Simulation summary

## monoclinic In2GaAlSe4 (C2)
DFT (LDA) results
atomic volume: 26.0 Å3/atom

## orthorhombic HfNi5 (Cmmm)
DFT-PBEsol results
atomic volume: 11.8 Å3/atom

## trigonal Cu2ZrP2 (P-3m1), +3% uniaxial strain along [0001]
hybrid DFT (HSE06) results
atomic volume: 15.8 Å3/atom

## LuAlTa2O8 (Imm2)
DFT-PBEsol results
atomic volume: 11.5 Å3/atom

## orthorhombic Sc2SSe2 (Immm), at 3 GPa
DFT (LDA) results
atomic volume: 20.5 Å3/atom

## chalcopyrite CuInS2 (I-42d), +1.5% biaxial strain in the (001) plane
vdW-DF-cx results
atomic volume: 21.6 Å3/atom
experiment: unstrained CuInS2 (I-42d): volume 21.22 Å³/atom (diffraction)

## orthorhombic BaMoO4 (Cmcm)
DFT-PBEsol results
atomic volume: 18.7 Å3/atom
experiment: BaMoO4 (I41/a): volume 16.67 Å³/atom (298 K, diffraction)

## monoclinic PbCu2SiSe2Te2 (C2)
r2SCAN+rVV10 results
atomic volume: 25.0 Å3/atom

## La2YO3 (P-3m1)
rSCAN results
atomic volume: 15.9 Å3/atom

## orthorhombic Sc4Zn3AgSn4 (Imm2)
DFT (r2SCAN) results
atomic volume: 20.1 Å3/atom

## orthorhombic NbVFe (Imma), -1.2% biaxial strain in the (010) plane
DFT-PBEsol results
atomic volume: 13.3 Å3/atom

## CaRh2TlSn (I4mm), at 5 GPa
DFT-PBEsol results
atomic volume: 20.5 Å3/atom

## monoclinic AlBN2 (Cm), +1.5% biaxial strain in the (001) plane
r2SCAN+rVV10 results
atomic volume: 9.2 Å3/atom

## rhombohedral Ni3C, +2% uniaxial strain along [11-20]
r2SCAN+rVV10 results
atomic volume: 9.5 Å3/atom

## orthorhombic Ba2F5 (Ibam)
hybrid DFT (HSE06) results
atomic volume: 17.1 Å3/atom

## W2O2IBr3 (P1)
r2SCAN+rVV10 results
atomic volume: 22.4 Å3/atom

## monoclinic C6N4 (P21/c), at 1.5 GPa
HSE06+D3(BJ) results
atomic volume: 13.8 Å3/atom

## orthorhombic In4AsSb3 (Pmm2)
r2SCAN+D4 results
atomic volume: 33.1 Å3/atom

## NaCuS (P63/mmc)
SCAN results
atomic volume: 17.4 Å3/atom

## orthorhombic Rb2PdO2 (Cmc21)
hybrid DFT (HSE06) results
atomic volume: 18.4 Å3/atom

## orthorhombic Co2NbSi2 (Fmmm)
hybrid DFT (HSE06) results
atomic volume: 12.4 Å3/atom

## MgCrF6 (R-3)
hybrid DFT (HSE06) results
atomic volume: 12.9 Å3/atom
experiment: volume 12.29 Å³/atom (diffraction)

## rhombohedral LiCu2Rh3S6 (R-3)
DFT (r2SCAN) results
atomic volume: 15.2 Å3/atom

## orthorhombic Ga2AlN2P (Imm2), +0.5% biaxial strain in the (100) plane
MACE-MPA-0 (machine-learned potential) results
atomic volume: 14.1 Å3/atom

## WPt5 (P-62m), at 6 GPa
WC results
atomic volume: 14.8 Å3/atom

## monoclinic Hf2SnPbO8 (C2)
DFT-PBEsol results
atomic volume: 11.6 Å3/atom

## trigonal Zn2SSe (P3m1), +1.5% uniaxial strain along [0001]
Stillinger-Weber (force field) results
atomic volume: 21.5 Å3/atom

## CoAl (P213)
MACE-MPA-0 (machine-learned potential) results
atomic volume: 12.1 Å3/atom

## cubic Nb2CrMn (Fm-3m)
DFT (r2SCAN) results
atomic volume: 14.4 Å3/atom

## orthorhombic CaLa2PtAl3Ge2 (Amm2)
r2SCAN+SOC results
atomic volume: 22.0 Å3/atom

## monoclinic In2Al3GaAs4P2 (Cm)
r2SCAN+D3(BJ) results
atomic volume: 23.5 Å3/atom

## TlSe-type TlInTe2 (I4/mcm)
DFT-PBEsol results
atomic volume: 31.5 Å3/atom
experiment: volume 32.28 Å³/atom (diffraction)